DFT results

Task: estimate the optPBE-vdW result for SrTiF₅ (space group #15) (at 6 GPa).
Answer: largest spin moment on one atom 0.884 μB

Task: estimate the vdW-DF3-opt2 result for Sc₅Ni₃ (space group #123).
Answer: volume 17.8 Å³/atom

Task: estimate the r2SCAN meta-GGA result for La₃As₂Bi (space group #164).
Answer: lowest optical phonon at the zone centre (negative if imaginary) 67.98 cm⁻¹

Task: estimate the GGA-PBEsol result for CsYLuF₇ (space group #38).
Answer: lowest optical phonon at the zone centre (negative if imaginary) 49.79 cm⁻¹, mean electronic relative permittivity 2.347 and long-wavelength refractive index (mean over directions) 1.532

Task: estimate the HSE06 hybrid DFT result for ditantalum pentoxide (space group #59).
Answer: calculated band gap 3.85 eV
When Ta2O5 (phase not stated) is measured, the band gap is 3.9 eV.

Q: What does HSEsol give for ordered Sc₀.₄In₀.₂Ga₀.₄N (space group #107) (on the lattice of Sc2InAl2N5)?
A: The calculated band gap is 1.68 eV.

Task: estimate the PET-MAD-S 1.6 (machine-learned potential) result for In₅GaAsPSb₄ (space group #8) (+0.5% uniaxial strain along [100]).
Answer: energy relative to the unstrained cell 0.109 meV/atom and uniaxial stress, positive in tension 0.225 GPa

Q: What does GGA-PBEsol give for Co₅In₃ (space group #229)?
A: The volume is 13.7 Å³/atom.

Task: estimate the r2SCAN meta-GGA result for TaPt₃ (space group #221).
Answer: volume 15.7 Å³/atom
Experimentally, TaPt3 (Pmmn) has a volume of 15.39 Å³/atom (diffraction).

Q: What does r2SCAN meta-GGA give for VPtGe (space group #11) (+1.5% biaxial strain in the (100) plane) (remark: without LO-TO splitting)?
A: The highest zone-center phonon frequency is 300 cm-1.

Task: estimate the r2SCAN meta-GGA result for cadmium diphosphide (space group #98).
Answer: volume 22.4 Å³/atom
As measured, CdP2 (Pna21) has a volume of 23.07 Å³/atom (diffraction).

Task: estimate the WC result for Li₃F₂Cl (space group #164).
Answer: mean electron effective mass 0.75 m_e

Q: What does r2SCANh give for LaNbAl4 (space group F-43m)?
A: The volume is 19.0 Å³/atom.

Q: What does optB86b-vdW give for ordered ZnTe₀.₂₅S₀.₇₅ (space group #6)?
A: The hole mass (harmonic mean over directions) is 0.322 m_e.

Q: What does HSE06 hybrid DFT give for scheelite zirconium orthogermanate (-1.6% biaxial strain in the (100) plane)?
A: The lowest optical phonon at the zone centre (negative if imaginary) is 173.0 cm⁻¹.

Task: estimate the PBEsol+D3(BJ) result for silver aluminium oxide (space group #194) (+3% uniaxial strain along [0001], other dimensions held).
Answer: energy relative to the unstrained cell 14.64 meV/atom and uniaxial stress, positive in tension 14.02 GPa

Q: What does r2SCAN meta-GGA give for Pd₄Ge (space group #10)?
A: The density of states within about 0.4 eV of the Fermi level is 0.451 states/eV per atom.

Q: What does GGA-PBEsol give for MnCoIrSn (space group Pmmm)?
A: The lattice constant a is 3.509 Å, the lattice constant b is 3.976 Å, the lattice constant c is 4.071 Å, the density is 12.42 g/cm³ and the mean distance to the nearest neighbour is 2.651 Å.

Q: What does GGA-PBEsol give for elpasolite caesium silver bismuth chloride?
A: The lattice constant a is 10.67 Å, the density is 4.345 g/cm³ and the mean distance to the nearest neighbour is 2.873 Å.
In experiments on it, a = 10.775 Å (powder X-ray diffraction at room temperature).

Q: What does MACE-MPA-0+D3(BJ) (machine-learned potential) give for LiSr2AgO4 (space group P4/mmm) (-3% uniaxial strain along [001])?
A: The lowest optical phonon at the zone centre (negative if imaginary) is 106.5 cm⁻¹.

Task: estimate the DFT-LDA result for B5N3AsP (space group Amm2).
Answer: density of states within about 0.4 eV of the Fermi level 0.138 states/eV per atom

Q: What does r2SCAN meta-GGA give for Ca₄Pt₂FeNiN₂ (space group #139) (+1.6% biaxial strain in the (001) plane) (remark: without LO-TO splitting)?
A: The highest zone-center phonon frequency is 850 cm-1.

Q: What does GFN1-xTB (tight binding) give for B4P2AsSb (space group P-4m2)?
A: The mean electron effective mass is 0.50 m_e.

Q: What does DFT-LDA give for V₅Si (space group #65)?
A: The density of states within about 0.2 eV of the Fermi level is 1.003 states/eV per atom.